{"compound": "BaSrMgMoO6", "space_group": "F-43m", "method": "DD-r2SCANH", "calculated E_gap [eV]": 4.21}
{"compound": "monoclinic Al3P2As", "space_group": "C2/m, monoclinic", "system": "using the Ga3P2As cell parameters", "method": "HSE12", "calculated direct band gap [eV]": 1.444}
{"compound": "rhombohedral PbGe2Si7", "space_group": "R3m, rhombohedral", "method": "HSE", "near-Fermi-level density of states (DOS, window half-width ≈ 0.2 eV) [states/eV per atom]": 0.070}
{"compound": "monoclinic Ba4AsI5", "space_group": "C2/m, monoclinic", "method": "rev-vdW-DF2", "calculated direct band gap [eV]": 1.798}
{"compound": "GaIn4As3P2", "space_group": "R3m", "method": "r²SCAN", "frequency of the lowest Γ-point optical mode (negative values denote imaginary frequencies) [1/cm]": 35.20}
{"compound": "InGa3N4", "space_group": "Pmm2", "system": "at 16 GPa", "method": "HSEsol", "calculated direct band gap [eV]": 2.416, "measured": "In0.25Ga0.75N (alloy, wurtzite, P63mc): band gap = 2.71 eV (film, spectroscopic ellipsometry)"}
{"compound": "monoclinic Cd2Mg2HgZnS6", "space_group": "Cm, monoclinic", "method": "GGA-PBEsol", "conduction-band effective mass [m0]": 0.17}
{"compound": "trigonal TlInS", "space_group": "P3m1, trigonal", "method": "SCAN+rVV10", "formation energy referenced to the P-3m1 phases of In2S and Tl2S [meV/atom]": -13.73}